Computed values

Compound, Symmetry, System, Functional, Volume [Å³ per atom], lab value
Cd2TeS, P-4m2, -, GGA-PBE, 30.6, -
AlB2-type VB2, P6/mmm, +1.5% uniaxial strain along [11-20], GGA-PBEsol, 7.7, "unstrained VB2 (P6/mmm): volume 7.93 Å³/atom (295 K, diffraction)"